{"compound": "Co5GaC2", "space_group": "Immm", "system": "+0.5% (001) biaxial strain", "method": "PBEsol", "cell length a [Å]": 2.834, "cell length b [Å]": 4.976, "lattice parameter c [Å]": 10.63, "density ρ [g/cm3]": 8.602, "average nearest-neighbour interatomic distance [Å]": 2.012, "min. C–1NN distance [Å]": 1.913}
{"compound": "YSc2InN4", "space_group": "P2/m", "method": "WC", "calculated minimum vertical band gap [eV]": 0.723}
{"compound": "PbHg2SeTe2", "space_group": "P3m1", "method": "SevenNet-0 (machine-learned potential)", "formation energy [eV/atom]": -0.2}
{"compound": "ZnAlInS2Te2", "space_group": "C2", "method": "r²SCAN", "formation energy [eV/atom]": -0.7}
{"compound": "Al3Te4", "space_group": "C2/m", "method": "r²SCAN", "density ρ [g/cm3]": 5.263, "average nearest-neighbour interatomic distance [Å]": 2.783, "cell length a [Å]": 14.70, "cell length b [Å]": 4.008, "lattice parameter c [Å]": 6.989, "cell angle beta (conventional cell) [degrees]": 115.0}
{"compound": "beta-diplatinum silicide", "method": "HSE06", "electronic density of states near the Fermi level (within about 0.2 eV) [states/eV per atom]": 0.164}
{"compound": "Hf2GeSi2", "space_group": "P4/mbm", "method": "PBEsol", "formation energy [eV/atom]": -0.5}
{"compound": "Au2Pb", "space_group": "Fd-3m", "system": "-1.5% (001) biaxial strain", "method": "AM05", "volume [Å³/atom]": 21, "experiment": "unstrained Au2Pb (Fd-3m): volume 20.75 Å³/atom (diffraction)"}
{"compound": "Ba2SrPbS4", "space_group": "P2/m", "system": "with the lattice vectors of Ba2SrCaS4", "method": "HSE06", "calculated minimum vertical band gap [eV]": 3.204}
{"compound": "GdCoIn5", "space_group": "P4/mmm", "method": "PET-OMat-S (machine-learned potential)", "lowest ω_opt(Γ) (< 0 if imaginary) [cm-1]": 64.17}
{"compound": "TaNbO5", "space_group": "Pm", "system": "pressure: 5 GPa", "method": "HSE06@PBE", "calculated minimum vertical band gap [eV]": 4.535}
{"compound": "NbAlMo6", "space_group": "P4/mmm", "system": "(001) biaxial strain, ε∥ = +4.5%, ε⊥ = 0", "method": "SCAN", "electronic density of states near the Fermi level (within about 0.2 eV) [states/eV per atom]": 0.984}
{"compound": "PtNiF2", "space_group": "R-3m", "method": "PBEsol+DMFT", "maximum PM-phase persistent d-shell moment [μB]": 1.925, "largest instantaneous d-shell magnetic moment [μB]": 1.944}
{"compound": "Sc3Pt2In", "space_group": "P4/mmm", "method": "r²SCAN", "remark": "doubtful: the k-mesh, or the interpolation on it, may be too coarse", "bulk elastic modulus [GPa]": 70}
{"compound": "Fe3Ge", "space_group": "Pm-3m", "system": "-1% [001] uniaxial strain", "method": "LDA", "net magnetization [μB/atom]": 1.4, "experiment": "unstrained Fe3Ge (Pm-3m): net moment 1.65 μB/atom (by magnetisation measurements)"}
{"compound": "CaSnO3", "space_group": "R-3", "method": "HSE06", "cell length a [Å]": 5.500, "lattice parameter c [Å]": 15.36, "density ρ [g/cm3]": 5.120, "average nearest-neighbour interatomic distance [Å]": 2.101, "min. Ca–1NN distance [Å]": 2.295, "longest center-to-vertex distance in the Ca coordination polyhedron [Å]": 2.469, "experiment": "a = 5.487, c = 15.287 Å (diffraction); CaSnO3 (perovskite type, Pnma): density 5.572 g/cm³ (X-ray cell volume)"}
{"compound": "platinum silicide", "space_group": "P63/mmc", "system": "with the lattice vectors of PtGe", "method": "PET-OMat-S (machine-learned potential)", "second-order elastic constant C44 [GPa]": 26.78, "Poisson's ratio (Hill)": 0.322, "aggregate compressional wave velocity VP [km/s]": 3.914, "transverse wave speed cT in a polycrystalline solid [km/s]": 2.006, "Debye temperature ΘD from the average sound velocity [K]": 256.7}
{"compound": "Cu2ZnGeS3Te", "space_group": "P1", "system": "at 4 GPa", "method": "PET-OMat-S+D3(BJ) (machine-learned potential)", "volume [Å³/atom]": 19}
{"compound": "In3Sc2N5", "space_group": "C2/m", "method": "PBEsol", "direction-averaged hole mass mh (harmonic mean) [m_e]": 0.439}
{"compound": "Cd3Al2P4", "space_group": "C2/c", "method": "r²SCAN", "transverse wave speed cT in a polycrystalline solid [km/s]": 2.570, "Debye temperature ΘD from the average sound velocity [K]": 303.6}
{"compound": "CrGa", "space_group": "P4/nmm", "method": "PBEsol+DMFT", "maximum PM-phase persistent d-shell moment [μB]": 0.238, "largest instantaneous d-shell magnetic moment [μB]": 1.992, "effective mass enhancement": 1.312}
{"compound": "Co3Cu7", "space_group": "C2/m", "method": "r²SCAN", "remark": "doubtful: it includes the strain energy of another functional's geometry", "formation energy [eV/atom]": 0.1}
{"compound": "MgZrPd2", "space_group": "Cmmm", "method": "r²SCAN", "electronic density of states near the Fermi level (within about 0.2 eV) [states/eV per atom]": 0.618}
{"compound": "bismuth oxide fluoride", "space_group": "P3m1", "method": "rev-vdW-DF2", "photon energy at which the absorption coefficient reaches 10 μm⁻¹ [eV]": 2.584, "589 nm reflectivity [%]": 20.10, "refractive index at 589 nm": 2.625, "optical constant k at λ = 589 nm": 0.000, "refractive index at 193 nm": 2.127, "optical constant k at λ = 193 nm": 1.231, "experiment": "BiOF (zavaritskite, P4/nmm): refractive index 2.213 (at 589 nm)"}